Computed values

Compound; Symmetry; System; Theory; Remark; Result; lab value
C14 Al₂Hf; P6₃/mmc, #194; Ta_Hf center, on 1 of 12 sublattice sites; SevenNet-0 (machine-learned potential); -; ΔE_sub 0.5 eV; -
AsGa₂N; P3m1, #156; Va_As⁰ center, 36-atom simulation cell; PBEsol; -; "mean outward displacement of first-shell atoms from the defect site -0.404 Å; maximum displacement of a host atom from its unrelaxed position 0.452 Å"; -
Cd₂S₂SeZn; Cm, #8; (010) surface plane, 6.0 Å slab; PET-MAD-S 1.6 (machine-learned potential); -; surface formation energy 0.5 J/m^2; -
cadmoselite (CdSe); -; -; PBE+D3(BJ); doubtful: it includes the strain energy of another functional's geometry; ΔH_f -0.5 eV atom⁻¹; formation enthalpy -136 kJ/mol
GeMoSi₃W; Amm2, #38; (010) surface plane, 6.8 Å slab; PBEsol; doubtful; density of states within about 0.2 eV of the Fermi energy 0.666 states/eV per atom; -
B4NP3; Pmm2; -; PBE+D3; -; "calculated largest energy gap near the Fermi level 0.772 eV; calculated gap between the highest occupied and lowest unoccupied levels 0.772 eV"; -
GaInSSe; R3m, #160; -; PET-MAD-S 1.6+D3(BJ) (machine-learned potential); -; ΔH_f -0.7 eV atom⁻¹; -
CGe₃Si₃Sn; P3m1, #156; C_Si⁰ center (site 1 of 3), supercell size: 32 atoms, reference: pure elements; PET-OMAD-S (machine-learned potential); -; ΔE_f 1.9 eV; -
ZnTe; F-43m; (110) surface, 10.7 Å film; PBEsol; -; surface formation energy 0.3 J/m^2; surface energy 0.56 J/m² ((110) face, fracture energy, fracture experiments)
ordered GeS₀.₅Se₀.₅; Pmc2₁, #26; free-standing 2D crystal, thickness of 3 layers; HSE06@PBE; doubtful; IP 4.7 eV; GeS0.5Se0.5 (alloy, Pnma): ionisation energy 5.6 eV (XPS)
N₂VW; Pmm2, #25; -; PBEsol; -; density of states within about 0.4 eV of the Fermi energy 0.438 states/eV per atom; -
CdCl₂; R3̄m, #166; free-standing 2D crystal, thickness of 2 layers; revPBE+D3(BJ); -; electron affinity χ 4.0 eV; -
OSn; -; free-standing 2D crystal; PBEsol; -; electron affinity χ 2.5 eV; -
CuPPd; P6̄2m, #189; S_P center (9-fold site), doped with 11.1% sulfur; PBEsol; -; density of states within about 0.4 eV of the Fermi energy 0.407 states/eV per atom; -
Al₂GeO₇Si; Cm, #8; (010) surface plane, 11.8 Å slab; SCAN; -; IP 7.4 eV; -
La2Al2I; P63/mmc; (11-20) surface, 8.7 Å film; PBEsol; -; surface formation energy 1.0 J/m^2; -
RhPb2; I4/mcm; -; optB88-vdW; -; density of states within about 0.2 eV of the Fermi energy 0.545 states/eV per atom; -
HfNZr; Pmn2₁, #31; -; AM05; -; density of states within about 0.4 eV of the Fermi energy 0.468 states/eV per atom; -
Ba3NAs; Pm-3m; -; LDA; -; calculated electronic band gap 0.0 eV; -
TaNbP2; P-6m2; -; PBE; -; "a 4.244 Å; c-axis lattice parameter 4.972 Å; density 7.188 g/cm³; ⟨d_NN⟩ 2.450 Å; P–neighbour distance averaged over the 5 closest atoms 2.465 Å"; -
InO₃Sc; R3c, #161; (112̄0) surface plane, 10.8 Å slab; PBEsol; -; electron affinity χ 4.5 eV; -
scheelite GeO₄Zr; -; (001) surface plane, 10.5 Å slab; vdW-DF-cx; -; calculated electronic band gap 3.8 eV; -
Co₃Si₄V₂; P3̄m1, #164; -; PBEsol; -; ΔH_f -0.4 eV atom⁻¹; -
GaInS₃; R3c, #161; -; LDA; -; "Voigt–Reuss–Hill shear modulus 25.08 GPa; E_Hill 68.73 GPa; largest normal-mode wavenumber at the simulation cell's Brillouin-zone center 359.4 cm⁻¹; formation energy referenced to the R3̄c phases of In₂S₃ and Ga₂S₃ 16.14 meV/atom; Poisson's ratio from the Hill-averaged bulk and shear moduli 0.370; v_L (polycrystal) 5.042 km s⁻¹"; -
Bi₂Ge₃Te₆; Cm, #8; B_Ge center (site 2 of 3), on 1 of 9 sublattice sites; rVV10; doubtful; density of states within about 0.4 eV of the Fermi energy 0.272 states/eV per atom; -
BiGeSbSe₄; R3m, #160; -; rev-vdW-DF2; -; ΔH_f -0.3 eV atom⁻¹; -
P₂Ru₂Y; I4/mmm, #139; (100) surface plane, 4.0 Å slab; r²SCAN+SOC; -; WF 4.3 eV; -
Ge₂LuNi₂; I4/mmm, #139; -; AM05; doubtful: it includes the strain energy of another functional's geometry; ΔH_f -0.7 eV atom⁻¹; -
zinc-blende GaAs; F-43m; (110) surface, 6.1 Å film; PET-OMAD-S (machine-learned potential); -; surface formation energy 0.7 J/m^2; surface energy 0.76 J/m² (single crystal, (110) face, double cantilever beam)
S₂Se₂TaW; P6̄m2, #187; W_Ta⁰ center, 24-atom simulation cell; PBE+D3(BJ); -; density of states within about 0.4 eV of the Fermi energy 0.305 states/eV per atom; -
ordered CdTe₀.₂₅Se₀.₇₅; P4̄3m, #215; -; optB88-vdW; -; volume per atom 32 Å3/atom; -
MgSiO3; C2/m; (001) surface, 5.6 Å film; PBE; -; "⟨d_NN⟩ 1.698 Å; film thickness t from the outermost nuclear positions 4.332 Å; min. internuclear distance 1.592 Å"; -